TaNi6Cd (P4/mmm, no. 123), ε_biax = -3% in the (001) plane by DFT (PBEsol) -> volume 11.8 Å³/atom
CoPS (Pmn2_1, no. 31) by PBEsol+DMFT -> largest lasting moment of a d shell in the paramagnet 0.035 μB, largest instantaneous moment of a d shell 1.302 μB
gamma-TeO2 (P212121), -1% uniaxial strain along [001] by DFT (r2SCAN) -> volume 15.6 Å³/atom; vs experiment: unstrained TeO2 (P212121): volume 15.23 Å³/atom (diffraction)
CaSrO4 (C2/m, no. 12), pressure: 12 GPa by DFT (r2SCAN) -> computed smallest direct gap 3.394 eV
Mo2As3 (C2/m), -0.8% biaxial strain in the (001) plane by r²SCAN+SOC -> density of states within about 0.2 eV of the Fermi level 0.372 states/eV per atom
Ir10CuPd (P-6m2, no. 187) by MACE-MPA-0 (machine-learned potential) -> shear modulus (Hill average) 123.5 GPa, Young's modulus (Hill average) 329.4 GPa, elastic constant C11 596.0 GPa, elastic constant C12 252.8 GPa, elastic constant C13 211.8 GPa, elastic constant C33 461.8 GPa
Ca2Ag8BiSb (P-4m2, no. 115) by DFT (r2SCAN) -> lattice constant a 5.637 Å, lattice constant c 8.010 Å, density 8.310 g/cm³, mean distance to the nearest neighbour 2.967 Å, shortest distance from Bi to its first shell of neighbours 3.308 Å, longest distance from Bi to its first shell of neighbours 3.484 Å
Ba2CuAgSb2 (P-6m2), +1% uniaxial strain along [11-20] by N12 -> computed band gap 0.00 eV
In2Se (P-3m1, no. 164) by hybrid DFT (HSE06) -> computed band gap 0.00 eV
LiYTi2O6 (R3, no. 146), -0.5% strain applied along the [11-20] axis by DFT (PBEsol) -> energy relative to the unstrained cell 0.181 meV/atom, uniaxial stress, positive in tension -0.908 GPa
CoCu2Al4 (C2/m, no. 12), ε_biax = +1% in the (001) plane by DFT (LDA) -> density of states within about 0.2 eV of the Fermi level 0.518 states/eV per atom
rhombohedral CrCl3 by hybrid DFT (HSE06) -> net magnetic moment 0.75 μB/atom; vs experiment: saturation moment per atom 0.75 μB (rhombohedral low-temperature phase, in a saturating field, 2 K, magnetization)
C6H6BrN (P2_1/m, no. 11) by RS-DDH -> computed smallest direct gap 6.309 eV
NaTaF6 (R-3m) by PET-MAD-S 1.6 (machine-learned potential) -> formation energy -3.33 eV/atom
ZrPt2Se6 (C2/m, no. 12), ε_biax = -2.4% in the (001) plane by rev-vdW-DF2 (remark: doubtful) -> mean electron effective mass 0.38 m_e
BaSrIn2Sb2 (P-3m1, no. 164) by DFT (PBEsol) -> formation energy -0.64 eV/atom
Nb2MoReSe8 (P3m1), on the lattice of Nb2MoReS8 by DFT (r2SCAN) -> net magnetic moment 0.16 μB/atom
CeNi (Pm-3m, no. 221) by DFT (r2SCAN) -> longitudinal speed of sound in a polycrystal 3.359 km/s, transverse speed of sound in a polycrystal 0.902 km/s, elastic Debye temperature 114.0 K
Cs2KTiF6 (Fm-3m, no. 225), ε_biax = -1.5% in the (111) plane by DFT (r2SCAN) -> volume 18.6 Å³/atom; vs experiment: unstrained Cs2KTiF6 (Fm-3m): volume 18.93 Å³/atom (diffraction)
MgMnO2 (P2_1/m, no. 11), strained +1.5% in shear between [100] and [010] by HSEsol -> computed band gap 3.70 eV
BaCa2Sn (Cmcm), -0.8% biaxial strain in the (001) plane by MACE-MPA-0 (machine-learned potential) (remark: doubtful: it relaxed to a cell whose proportions differ from the given one's by over 8%) -> energy relative to the unstrained cell 0.741 meV/atom, mean in-plane stress, positive in tension -0.374 GPa
Ru2Ga2Ge (P-3m1) by DFT (PBEsol) -> volume 15.4 Å³/atom
Sr2Os4GeP3 (Amm2, no. 38) by DFT (PBEsol) -> volume 17.8 Å³/atom
CsKNa2Mg4P4 (I4mm) by WC (remark: doubtful: it includes the strain energy of another functional's geometry) -> formation energy -0.66 eV/atom